Computed values

Crystal & Symmetry & Case & Functional & Result & measured \\
\hline
tetragonal ordered Hf0.5Zr0.5SnS4 & I-4m2, tetragonal & - & rev-vdW-DF2 & theoretical smallest direct gap 0.630 eV & - \\
orthorhombic BaMg2O3 & Immm, orthorhombic & - & HSE & theoretical smallest direct gap 4.939 eV & - \\
orthorhombic Ga2S3 & Fddd, orthorhombic & - & HSE & theoretical smallest direct gap 1.650 eV & Ga2S3 (Cc): band gap = 3.2 eV \\
trigonal ordered Sc0.25In0.25Ga0.5N & P3m1, trigonal & - & WC & theoretical smallest direct gap 1.093 eV & - \\
monoclinic K2ThCu2S4 & C2/m, monoclinic & +1.5% isotropic strain within the (100) plane & r²SCAN & theoretical smallest direct gap 1.414 eV & unstrained K2ThCu2S4 (C2/m): optical gap = 2.17 eV (at an unstated temperature, by optical spectroscopy) \\
orthorhombic BeCd2HgSe4 & Pmm2, orthorhombic & - & DFT-LDA & theoretical smallest direct gap 0.236 eV & - \\
N2S3O2 & C2/c & at 4 GPa & RS-DDH & theoretical smallest direct gap 2.355 eV & - \\
orthorhombic ordered AlP0.4As0.4Sb0.2 & Imm2, orthorhombic & at a pressure of 4 GPa & AM05 & theoretical smallest direct gap 0.907 eV & - \\
tetragonal Al2GeSe & I-42d, tetragonal & +3% isotropic strain within the (001) plane & DD-RSH-CAM & theoretical smallest direct gap 1.811 eV & - \\
zinc-blende BP & F-43m & - & GW (G0W0 from HSE06) & theoretical smallest direct gap 4.718 eV & BP (F-43m): smallest direct gap = 4.25 eV (film, photo- and electroreflectance) \\
cubic ordered Ge2.5Si0.5N4 & F-43m, cubic & +1.5% isotropic strain within the (111) plane & HSE & theoretical smallest direct gap 3.049 eV & - \\
orthorhombic ordered Mg0.25Cd0.75Se0.25Te0.75 & Pmm2, orthorhombic & under uniaxial strain of -2% in the [010] direction & HSE & theoretical smallest direct gap 1.646 eV & - \\
orthorhombic Cs2H2FI3 & Fmm2, orthorhombic & - & GW (G0W0 from r2SCAN) & theoretical smallest direct gap 5.794 eV & - \\
monoclinic ordered In0.5Ga0.25Al0.25N & Pm, monoclinic & - & HSE & theoretical smallest direct gap 1.657 eV & - \\
orthorhombic Sr2CdBiSb & Cmc21, orthorhombic & - & DD-RSH-CAM & theoretical smallest direct gap 0.789 eV & - \\
trigonal SrCa2Te3 & P-3m1, trigonal & - & HSE12 & theoretical smallest direct gap 3.651 eV & - \\
tetragonal SiBr4 & I-42m, tetragonal & - & rVV10 & theoretical smallest direct gap 3.629 eV & - \\
hexagonal YHBrI & P63mc, hexagonal & under uniaxial strain of -2% in the [0001] direction & HSE06+D3 & theoretical smallest direct gap 4.287 eV; energy relative to the unstrained cell 0.634 meV/atom; uniaxial stress, positive in tension -0.425 GPa & - \\
TeO2 & Fdd2 & at 5 GPa & HSE & theoretical smallest direct gap 5.386 eV & TeO2 (alpha-TeO2 (paratellurite), P41212) at ambient pressure: smallest direct gap = 3.79 eV (powder, diffuse reflectance spectroscopy) \\
rhombohedral MgHfN2 & R-3m, rhombohedral & at a pressure of 10 GPa & HSE & theoretical smallest direct gap 3.441 eV & - \\
ZnSiN2 & R3m & -1.5% biaxial strain in the (10-10) plane & ωB97X & theoretical smallest direct gap 7.319 eV & - \\
Sr2Ag2PAs & P-6m2 & at 4 GPa & HSE & theoretical smallest direct gap 0.834 eV & - \\
orthorhombic Na2AgCl3 & Immm, orthorhombic & (001) in-plane biaxial strain of +2%, no out-of-plane cell relaxation & HSE & theoretical smallest direct gap 4.414 eV; energy relative to the unstrained cell 3.564 meV/atom; mean in-plane stress, positive in tension 1.216 GPa & - \\
chalcopyrite CuBS2 & - & +0.75% isotropic strain within the (100) plane & HISS & theoretical smallest direct gap 3.292 eV & unstrained CuBS2 (I-42d): band gap = 3.61 eV (powder, UV-Vis diffuse reflectance) \\